First-principles data

## GaAl2B3N6 (Amm2), at 2 GPa
LDA results
volume: 10.5 Å³ per atom

## CoWP (Pnma, orthorhombic), +3% equibiaxial strain in (001)
WC results
density of states within about 0.4 eV of the Fermi level: 0.614 states/eV per atom
energy relative to the unstrained cell: 30.37 meV/atom
mean in-plane stress, positive in tension: 12.84 GPa

## ScInO<sub>3</sub> (R32, rhombohedral)
GGA-PBE results
volume: 12.6 Å³ per atom

## NaSr<sub>3</sub>BiO<sub>6</sub> (R-3c, rhombohedral), +2.4% strain along the [1-100] axis, no transverse cell relaxation
PBE0@PBE results
calculated band gap: 3.89 eV

## Co<sub>2</sub>Al<sub>5</sub> (P6<sub>3</sub>/mmc, hexagonal)
PET-OMAD-S (machine-learned potential) results
volume: 13.5 Å³ per atom
measured: volume = 13.67 Å³/atom (diffraction)

## cubic perovskite strontium titanium oxide, +1% equibiaxial strain in (110)
PBE0 results
calculated smallest direct gap: 4.255 eV
measured: unstrained SrTiO3 (perovskite, Pm-3m): smallest direct gap = 3.75 eV (ellipsometry)

## PdCd<sub>3</sub> (Pm-3m, cubic)
PET-OMat-S (machine-learned potential) results
volume: 19.3 Å³ per atom

## antiperovskite La<sub>3</sub>AlC, applied [110]–[001] shear of +3.6%
GGA-PBE results
calculated band gap: 0.00 eV

## AuAlI<sub>4</sub> (R-3m, rhombohedral), at a pressure of 0.5 GPa
PBE+D3(BJ) results
calculated band gap: 0.00 eV

## Zn<sub>6</sub>S<sub>3</sub>SeTe<sub>2</sub> (P3m1, trigonal), -0.8% equibiaxial strain in (0001)
GGA-PBEsol results
remark: doubtful: the gap is so narrow that the bands may be inverted
hole mass (harmonic mean over directions): 0.281 m_e

## BaPbSO<sub>6</sub> (F-43m, cubic)
r²SCAN results
volume: 15.4 Å³ per atom

## TaSTe (F-43m), on the lattice of ReSTe
PET-OMat-S (machine-learned potential) results
longitudinal speed of sound in a polycrystal: 3.334 km/s
transverse speed of sound in a polycrystal: 1.166 km/s
elastic Debye temperature: 141.3 K